Tb2Mn2O7 (Fd-3m): calculated and measured properties

Lattice constant a: calculated: PBE+U 10.06 Å | experiment: 9.972 Å